First-principles data

Within vdW-DF2, the (110) surface of MnP-type NiSi [Pnma] (7.0 Å film) (remark: doubtful: it includes the strain energy of another functional's geometry) is found to have a γ_surf of 1.7 J/m2.
GeBi2Te4 [R3m] was studied in DFT-HSE06 (remark: doubtful: the k-points may have missed a band edge, or a crossing of bands), where its calculated E_gap equals 0.5 eV. In the lab, GeBi2Te4 (R-3m) shows a band gap of 0.18 eV.
a cubic gallium nitride(1 1 0) slab (t_film = 6.4 Å) was studied in DFT-PBEsol, where its mean nearest-neighbour distance equals 1.887 Å, its z_max − z_min of the slab's atomic positions equals 4.845 Å and its separation of the closest pair of atoms equals 1.846 Å.
A 2D form of 2H-lead(II) iodide (2 layers thick) was studied in PBE0@PBE, where its calculated E_gap equals 3.8 eV. As measured, bulk PbI2 (P-3m1) has a band gap of 2.4 eV.
A neutral missing Y atom in B1 yttrium monoselenide (Y-rich case, periodic cell with 32 atoms) was studied in PET-MAD-S 1.6 (machine-learned potential), where its defect formation enthalpy ΔH_f equals 0.7 eV.
The (0 1 0) face of HfTiO4 (hafnium titanate) [Pc] (t_film = 14.8 Å) was studied in DFT-PBEsol, where its VBM depth below vacuum equals 7.3 eV.
beta-NaFeO2-type zinc germanium nitride was studied in DFT-PBEsol (remark: doubtful: it includes the strain energy of another functional's geometry), where its enthalpy of formation equals -0.3 eV/atom.
Se replacing N in NaNO2 (sodium nitrite) [Imm2] (1 of 8 replaced) was studied in DFT-PBEsol, where its net magnetic moment of the simulation cell (spin only) equals 1 μB.
A neutral As antisite on the Br site in KSn2AsBr2 [P-6m2] (supercell size: 24 atoms) was studied in DFT-PBEsol, where its mean outward displacement of first-shell atoms from the defect site equals -0.141 Å and its maximum host-atom displacement equals 0.271 Å.
Within DFT-PBEsol, TaNbW2S2O6 [Cm] is found to have an electronic density of states near the Fermi level (within about 0.4 eV) of 0.377 states/eV per atom.
Within DFT-PBEsol, Ru3Ga [P63/mmc] is found to have a lattice constant a of 5.390 Å and a cell parameter along the c axis of 4.303 Å.
a FeB-type titanium monosilicide(0 1 0) slab [Pnma] (t_film = 7.3 Å) was studied in DFT-r2SCAN, where its E_vac − E_F equals 4.0 eV.
P replacing O (site 4 of 6) in CdZn5O6 [P3m1] (16.7% P doping) was studied in DFT-HSE06 (remark: doubtful: the step to a band edge, which was taken from another method's bands, may not hold here), where its calculated highest occupied to lowest unoccupied eigenvalue gap equals 0.000 eV.
Within DFT-PBE, P substituting for O in Rh2O3 [R-3c] (8.33% P) is found to have a lattice constant a of 5.276 Å, a cell parameter along the c axis of 14.20 Å, a ⟨d_NN⟩ (dopant site, 4-fold coordination) of 2.170 Å and a lattice volume change on a per-atom basis of 4.798 %.
Within DFT-r2SCAN, an Al4PAs2Sb(11-20) slab [R3m] (t_film = 8.1 Å) (remark: doubtful: it includes the strain energy of another functional's geometry) is found to have a γ_surf of 0.7 J/m2.
Within DFT-r2SCAN, a Ta2NbCN2(0 1 0) slab [Amm2] (t_film = 18.3 Å) is found to have a calculated E_gap of 0.0 eV.
Within rev-vdW-DF2, a 2D form of WSeS (tungsten sulfoselenide) [C2/m] (2 layers thick) is found to have a cleavage energy E_cl of 0.4 J/m2.
S substituting for N (next to 3 Mo and 3 Ti) in TiMo3N4 [P-3m1] (25% S) was studied in DFT-r2SCAN, where its electronic density of states near the Fermi level (within about 0.4 eV) equals 0.481 states/eV per atom.
Within DFT-PBE, the (001) surface of LaNbO4 [I41/a] (5.9 Å film) is found to have a calculated minimum direct band gap of 4.196 eV. Experiment gives LaNbO4 (C2/c) an optical gap of 4.35 eV (from a fit that allows for excitons, at an unstated temperature, by diffuse reflectance, on a powder).
Within DFT-PBE, GaAlNAs [Pmc21] is found to have an enthalpy of formation of -0.4 eV/atom.
Within DFT-PBEsol, SrPbHfTiO6 [I-4] is found to have a theoretical density of 8.052 g/cm³, a mean nearest-neighbour distance of 2.104 Å, a lattice constant a of 5.619 Å, a cell parameter along the c axis of 8.062 Å, an average distance d_avg from Sr to the 12 nearest atoms of 2.829 Å and an average distance d_avg from Pb to the 12 nearest atoms of 2.830 Å.
Within DFT-PBE, a NiIn2(1 0 1) slab [I4/mcm] (t_film = 8.4 Å) is found to have an E_vac − E_F of 4.2 eV.
The (001) surface of C49 HfSi2 [Cmcm] (5.5 Å film) was studied in DFT-PBEsol, where its γ_surf equals 1.9 J/m2.
Within DFT (LDA), an IrPd3(10-10) slab [P-3m1] (t_film = 9.4 Å) is found to have a γ_surf of 2.1 J/m2.
The (110) surface of zinc-blende BP [F-43m] (8.0 Å film) was studied in DFT-PBEsol, where its calculated E_gap equals 0.5 eV. When bulk BP (F-43m) is measured, the band gap is 2.0 eV (300 K).
Within DFT-PBEsol, SiGe3N4O2 [P1] is found to have an enthalpy of formation of -0.9 eV/atom.
a Ba2HF3(11-20) slab [R3m] (t_film = 8.7 Å) was studied in PBE0@PBE, where its calculated E_gap equals 4.8 eV.
The (100) surface of TiMo [Cmmm] (10.9 Å film) was studied in DFT (LDA), where its E_vac − E_F equals 4.0 eV.
Within DFT-PBEsol, Cl replacing O in thenardite (sodium sulphate) [Fddd] (1 of 16 replaced) is found to have an energy of substitution of 3.1 eV.
A neutral missing O atom (site 6 of 6) in Pb3ZrTi2O9 [P4mm] (supercell size: 30 atoms) was studied in DFT-PBE, where its mean outward displacement of first-shell atoms from the defect site equals 0.115 Å and its maximum host-atom displacement equals 0.271 Å.
Within DFT-PBE, MgZnSiO4 [Imma] is found to have a lattice constant a of 5.758 Å, a cell length b of 5.846 Å, a cell parameter along the c axis of 8.194 Å, a theoretical density of 4.377 g/cm³, a mean nearest-neighbour distance of 1.800 Å and an average distance d_avg from Si to the 4 nearest atoms of 1.679 Å.
SiSb2O7 [P63/m] was studied in PBE+D2 (remark: doubtful: it includes the strain energy of another functional's geometry), where its enthalpy of formation equals -1.5 eV/atom.